Simulation summary

At the r2SCAN level, VMo2O8 (P-3m1) shows a calculated band gap E_g of 0.00 eV. At the r2SCAN+rVV10 level, Hf3CoGe2 (Pnma) shows a calculated band gap E_g of 0.00 eV. According to PBEsol, PdZn3(111) (Pm-3m) (slab thickness = 4.4 Å) has a calculated band gap E_g of 0.00 eV. At the mTASK level, In2S3 (Pbam) shows a calculated band gap E_g of 2.80 eV. When In2S3 (β, I41/amd) is measured, the band gap is 2.0 eV. At the HISS level, SnS(001) (P4/nmm) (slab thickness = 11.8 Å) shows a calculated band gap E_g of 1.59 eV. In the lab, bulk SnS (orthorhombic, Pnma) shows a band gap of 1.08 eV (single crystal, 300 K, indirect, optical absorption). According to HSE06, the (110) surface of Ru2Ir3Zn (P4/mmm) (7.6 Å film) has a calculated band gap E_g of 0.00 eV. According to r2SCAN, Zr6CuGa2 (P-62m) has a calculated band gap E_g of 0.00 eV. According to HISS, MgZn2O3 (Cc) has a calculated band gap E_g of 4.16 eV. Measurements on MgZn2O3 (alloy, P63mc) find a band gap of 3.99 eV (film, optical transmission).